DFT results

| Crystal | Space group | System | experimental value | Theory | Remark | Result |
|---|---|---|---|---|---|---|
| Ga2S3 | I41md | - | Ga2S3 (Cc): formation enthalpy = -516.3 kJ/mol (298 K) | r2SCAN | - | ΔEf -0.82 eV per atom |
| Al2BiP | Pmc2_1, No. 26 | - | - | PET-OMAD-S (machine-learned potential) | - | atomic volume 25.4 Å3/atom |
| SrCaTi2F10 | C2 | - | - | r2SCAN | - | atomic volume 15.7 Å3/atom |
| rutile tin(IV) oxide | - | (100)-plane biaxial strain: -2.4% | unstrained SnO2 (rutile, P42/mnm): band gap = 3.8 eV (powder, UV-vis-NIR diffuse reflectance) | LDA | - | theoretical electronic band gap 1.35 eV |
| KNa2VO8 | I-42m | - | - | LDA+U | doubtful: the cell and its end members may not have kept one structure | excess enthalpy over a mechanical mixture of I-42m K3VO8 and I-42m Na3VO8 17.32 meV per atom |
| Al8CoSc2 | P4/mmm, No. 123 | - | - | PBEsol | - | atomic volume 16.2 Å3/atom |
| AgPb2Br5 | C2/c | - | volume = 29.22 Å³/atom (diffraction) | r2SCAN | - | atomic volume 29.8 Å3/atom |
| AuF (gold monofluoride) | I4_1/amd, No. 141 | - | - | PBEsol | - | atomic volume 18.4 Å3/atom |
| GaOY3 | Pm-3m, No. 221 | - | - | optB86b-vdW | - | ΔEf -1.55 eV per atom |
| CuGeRh2 | Fm-3m, No. 225 | - | - | HSE06 | - | electronic DOS in a window of about ±0.2 eV centered on the Fermi energy 0.257 states/eV per atom; Fermi velocity averaged over the Fermi surface 8.203 10⁵ m/s |
| CuTi2Zn | Cmmm, No. 65 | - | - | r2SCAN | - | atomic volume 14.9 Å3/atom |
| ScInY2N4 | C2/m | - | - | HSE06 | - | θD^el 598.8 K |
| TiCu2Al | Fm-3m | - | - | PBEsol | without LO-TO splitting | highest optical phonon frequency at Γ 294 cm^-1 |
| SeTe2 | P6_3mc, No. 186 | uniaxially strained by +2% along [1-100] | - | rVV10 | - | atomic volume 31.6 Å3/atom |
| SiN (silicon mononitride) | Pnnm, No. 58 | - | - | r2SCAN | - | ΔEf -0.98 eV per atom |
| AlB2InP4 | Pmm2, No. 25 | - | - | r2SCAN | - | lowest zone-centre optic mode frequency (negative when imaginary) 92.74 cm^-1; lattice thermal conductivity (κxx + κyy + κzz)/3 at 300 K 32.55 W/mK; Tr(κL)/3 at 300 K with zero isotopic mass variance 33.00 W/mK |
| TaAg2Cu3 | P4mm | at 8 GPa | - | PBEsol | - | atomic volume 13.5 Å3/atom |
| ScZrRuPt | F-43m | -1% biaxial strain in the (001) plane | - | SOGGA | without LO-TO splitting | highest optical phonon frequency at Γ 258 cm^-1 |
| As2MoTa | Imm2, No. 44 | (100)-plane biaxial strain: -2% | - | PET-OMAD-S (machine-learned potential) | - | atomic volume 16.1 Å3/atom |
| SbSe4Y | P-1, No. 2 | 0.5 GPa | - | r2SCAN+D3(BJ) | - | cell length a 7.051 Å; b-axis lattice constant 7.102 Å; lattice constant c 7.036 Å; calculated density 5.116 g/cm3; avg. NN distance rNN 2.548 Å; mean distance d_avg of the 4 nearest atoms from the Sb site 2.494 Å |
| Al8P7As | F-43m | - | - | r2SCAN+D4 | - | electron effective mass 0.31 m_e |
| RbHgBiBr3Cl3 | P1 | - | - | MACE-MPA-0 (machine-learned potential) | - | ΔEf -1.16 eV per atom |
| HSi | P-3m1, No. 164 | - | - | PBEsol on HSE06 bands+SOC | - | μh (∥ c, 300 K) 6.459 cm² V⁻¹ s⁻¹ |
| Cr3V2 | I4/mmm, No. 139 | (110)-plane biaxial strain: +1% | - | r2SCAN | without LO-TO splitting | highest optical phonon frequency at Γ 337 cm^-1 |
| RaTe3 | P-42_1m, No. 113 | - | - | PBEsol | doubtful | static relative permittivity 53.3 |
| SiZn2 | Fm-3m, No. 225 | - | - | HSE06 | - | lowest zone-centre optic mode frequency (negative when imaginary) 137.6 cm^-1 |
| KNaO6Ta2 | Fm-3m, No. 225 | - | - | PBEsol | - | VRH Poisson's ratio 0.250; isotropic aggregate VP 7.327 km/s; speed of sound (shear waves, polycrystal) 4.231 km/s; θD^el 602.3 K |
| BiCl2ScSe2 | Cm, No. 8 | - | - | rVV10 | - | bulk modulus 25 GPa |
| Al3Bi2GaP2 | R3m, No. 160 | (0001)-plane biaxial strain: +0.75% | - | PBEsol | - | lowest zone-centre optic mode frequency (negative when imaginary) 26.47 cm^-1 |
| MoNbS3Se | P3m1, No. 156 | uniaxially strained by -0.75% along [11-20] | - | rVV10 | without LO-TO splitting | highest optical phonon frequency at Γ 399 cm^-1 |
| AlInO6W | P312, No. 149 | - | - | HSE06 | - | highest phonon frequency at q = 0 for the cell used in the calculation 869.2 cm^-1; excess enthalpy over a mechanical mixture of P-31m Al2WO6 and P-31m In2WO6 39.82 meV per atom |
| Hg2Se3TeZn2 | Pm, No. 6 | - | - | r2SCAN | doubtful: two programs disagree under PBEsol | atomic volume 27.4 Å3/atom |